LiBiO2 (P4mm), +1.5% biaxial strain in the (100) plane by r2SCAN+D4 => atomic volume 14 A^3/atom [experiment: unstrained LiBiO2 (Ibam): volume = 14.51 Å³/atom (diffraction)]
InP, -4.5% biaxial strain in the (001) plane by DFT-LDA => atomic volume 24 A^3/atom [experiment: unstrained InP (F-43m): volume = 25.41 Å³/atom (diffraction)]